Computed values

triclinic PdPt<sub>2</sub>S<sub>4</sub>SeTe [P1, #1] by LDA -> mean density of states in a window of roughly ±0.2 eV centred on E<sub>F</sub> 0.286 states/eV per atom
Pd5AuCu2 [I4/mmm] by PBEsol -> mean density of states in a window of roughly ±0.2 eV centred on E<sub>F</sub> 0.895 states/eV per atom, modulus of rigidity (Hill average) 54.31 GPa, VRH-averaged elastic modulus E 148.8 GPa, second-order elastic constant C<sub>11</sub> 284.2 GPa, second-order elastic constant C<sub>12</sub> 117.2 GPa, second-order elastic constant C<sub>13</sub> 171.2 GPa
orthorhombic AlTa<sub>4</sub>W<sub>3</sub> [Pmmm, #47] by r²SCAN -> mean density of states in a window of roughly ±0.2 eV centred on E<sub>F</sub> 0.511 states/eV per atom
orthorhombic MgPd<sub>5</sub> [Cmmm, #65], -1.2% biaxial strain in the (001) plane by HISS -> mean density of states in a window of roughly ±0.2 eV centred on E<sub>F</sub> 0.495 states/eV per atom, strain energy E<sub>s</sub> 1.340 meV per atom, direction-averaged in-plane stress σ<sub>ip</sub> (positive for tension) -1.143 GPa
tetragonal CoPtSi<sub>4</sub> [P4/mmm, #123], at 6 GPa by BLYP -> mean density of states in a window of roughly ±0.2 eV centred on E<sub>F</sub> 0.231 states/eV per atom
L10 IrTa by PBEsol -> mean density of states in a window of roughly ±0.2 eV centred on E<sub>F</sub> 0.723 states/eV per atom, mean magnitude of the group velocity on the Fermi surface 6.476 10⁵ m/s
TiMoNi2Zn2 [P-3m1] by r²SCAN -> mean density of states in a window of roughly ±0.2 eV centred on E<sub>F</sub> 0.371 states/eV per atom, direction-averaged ω<sub>p</sub> 3.053 eV, unscreened plasma energy in the basal plane 3.007 eV, Drude plasma energy ħω_p along the c axis 3.144 eV, (ρλ)_avg over directions 19.92 10⁻¹⁶ Ω m², product of resistivity and electron mean free path in the ab plane 20.04 10⁻¹⁶ Ω m²
tetragonal Ir<sub>6</sub>MoZr [P4/mmm, #123] by WC -> mean density of states in a window of roughly ±0.2 eV centred on E<sub>F</sub> 0.429 states/eV per atom
tetragonal InMgPt<sub>2</sub> [I4/mmm, #139] by r²SCAN -> mean density of states in a window of roughly ±0.2 eV centred on E<sub>F</sub> 0.232 states/eV per atom, mean magnitude of the group velocity on the Fermi surface 10.64 10⁵ m/s
orthorhombic HgPb<sub>2</sub>Sn<sub>2</sub>Te<sub>5</sub> [Imm2, #44] by HISS (remark: doubtful: this method may have relaxed the cell to another structure than the given one) -> mean density of states in a window of roughly ±0.2 eV centred on E<sub>F</sub> 0.106 states/eV per atom
orthorhombic Ge<sub>3</sub>La<sub>2</sub>Pt [Imm2, #44], on the lattice of La2PtSi3 by LDA -> mean density of states in a window of roughly ±0.2 eV centred on E<sub>F</sub> 0.463 states/eV per atom
CaCu4Cd [F-43m], on the lattice of CaCu4In by PBEsol -> mean density of states in a window of roughly ±0.2 eV centred on E<sub>F</sub> 0.585 states/eV per atom
tetragonal trivanadium silicide (V<sub>3</sub>Si) [P4/mmm, #123] by r²SCAN -> mean density of states in a window of roughly ±0.2 eV centred on E<sub>F</sub> 0.861 states/eV per atom, mean magnitude of the group velocity on the Fermi surface 2.476 10⁵ m/s, direction-averaged ω<sub>p</sub> 3.516 eV, unscreened plasma energy in the basal plane 3.515 eV, Drude plasma energy ħω_p along the c axis 3.518 eV, (ρλ)_avg over directions 10.95 10⁻¹⁶ Ω m²; vs experiment: V3Si (Pm-3n): plasma energy 3.4 eV (Drude fit to optical constants)
Zr3SSeTe4 [P3m1], +1% biaxial strain in the (0001) plane by HSE06 -> mean density of states in a window of roughly ±0.2 eV centred on E<sub>F</sub> 0.089 states/eV per atom
trigonal AsBi<sub>2</sub>Y<sub>3</sub> [P-3m1, #164], on the lattice of Y3PBi2 by r²SCAN -> mean density of states in a window of roughly ±0.2 eV centred on E<sub>F</sub> 0.141 states/eV per atom
rhombohedral Hf<sub>3</sub>IrZr<sub>2</sub> [R-3m, #166] by mBEEF -> mean density of states in a window of roughly ±0.2 eV centred on E<sub>F</sub> 0.947 states/eV per atom